Computed values

1. PtTiO₄ (space group Cmmm, No. 65): HSE06+D3(BJ) (remark: doubtful) calculated band-gap energy 1.35 eV
2. MoIr3Pt4 (space group I4/mmm), on the lattice of MoCo3Pt4: r2SCAN calculated band-gap energy 0.00 eV
3. Cu₅Cr (space group Cmmm, No. 65): MACE-MPA-0 (machine-learned potential) ΔEf 0.15 eV atom⁻¹
4. Ni₃Fe (space group I4/mmm, No. 139), cell parameters taken from FePd₃: mBEEF calculated band-gap energy 0.00 eV
5. AlIn₃As₂Sb₂ (space group Pmm2, No. 25): HSE06 (remark: doubtful: it includes the strain energy of another functional's geometry) ΔEf -0.31 eV atom⁻¹
6. FeCu₄Si₂S₇ (space group C2, No. 5): HSE06 (remark: not the ground state) largest atomic spin magnetic moment 3.524 Bohr magnetons
7. TlCu₇ (space group Fm3̄m, No. 225): r2SCAN-L V/N 13.3 A^3/atom
8. NiCuCoTi (space group F4̄3m, No. 216): HSE06 (remark: doubtful: a missing or small moment may come from starting with too little spin, or none) V/N 11.9 A^3/atom
9. GaCo₄Mg₃ (space group P4/mmm, No. 123): PBEsol V/N 12.9 A^3/atom
10. CuCoNb₂ (space group I4/mmm, No. 139): PET-OMat-S (machine-learned potential) ΔEf 0.05 eV atom⁻¹
11. SnHf₂S₅Se (space group P3m1, No. 156), under biaxial strain of -3% in the (0001) plane: rev-vdW-DF2 V/N 21.8 A^3/atom
12. SnGe₆Se₃Te₄ (space group R3m, No. 160): r2SCAN (remark: doubtful: the gap is so narrow that the bands may be inverted) CBM effective mass 0.20 m_0
13. In₂La₆C (space group Fm3̄m, No. 225): PBEsol V/N 28.7 A^3/atom
14. Ir₃Fe (space group Pm3̄m, No. 221), cell parameters taken from UIr₃: PET-OMat-S (machine-learned potential) bulk modulus B0 38 GPa
15. Lu2CCl2 (space group R-3m), +2% uniaxial strain along [1-100], other dimensions held: r2SCAN+D3(BJ) E(ε) − E(0) 3.635 meV atom⁻¹, uniaxial stress σ (positive in tension) 3.197 GPa
16. CdZn5 (space group Cmmm): r2SCAN density of electronic states g(E) within roughly 0.2 eV on either side of the Fermi level 0.292 states/eV per atom
17. Mg₂AsN₃ (space group Cmc2₁, No. 36): LAK median optical transition energy 9.087 eV
18. Pt2GeSi (space group P4/nmm): r2SCAN mass per unit volume 13.35 g/cm³, ⟨dNN⟩ 2.452 angstrom, lattice constant a 3.490 angstrom, cell length c 10.02 angstrom, ⟨dNN⟩ (Pt site, 10-fold coordination) 2.748 angstrom
19. Hf₃SrBa₂O₉ (space group P4/mmm, No. 123): PBEsol ΔEf -3.51 eV atom⁻¹
20. C₈H₈N₂O₂ (space group C2/c, No. 15), at 1.5 GPa: HSE06+D3(BJ) calculated minimum direct band gap 3.638 eV, hole eff. mass (directional harmonic avg.) 3.111 m_0
21. AlAuTi (space group P6₃/mmc, No. 194), under biaxial strain of +1.5% in the (101̄0) plane: r2SCAN cell length c 5.840 angstrom, mass per unit volume 9.108 g/cm³, ⟨dNN⟩ 2.659 angstrom, smallest first-neighbour distance of aluminum 2.537 angstrom, largest Al–ligand distance in the first coordination shell 2.959 angstrom, strain along the (101̄0) plane normal -1.114 %; vs lab value: unstrained AlAuTi (InNi2 type, P63/mmc): a = 4.407, c = 5.829 Å (annealed at 500 C, quenched, X-ray powder diffraction)
22. CrB-type NbB, under biaxial strain of +1% in the (010) plane: r2SCAN lattice constant a 3.329 angstrom, lattice parameter b 8.704 angstrom, cell length c 3.198 angstrom, mass per unit volume 7.434 g/cm³, ⟨dNN⟩ 2.164 angstrom, smallest first-neighbour distance of niobium 2.427 angstrom; vs lab value: NbB (Cmcm): a = 3.298, b = 8.724, c = 3.166 Å (diffraction, on the paper's own axes); unstrained NbB (δ, CrB type, Cmcm): density 7570 kg/m³
23. WZrAg₂O₆ (space group R3, No. 146): PBEsol CBM effective mass 1.07 m_0
24. TlNiSe (space group C2/m, No. 12): r2SCAN ΔEf -0.25 eV atom⁻¹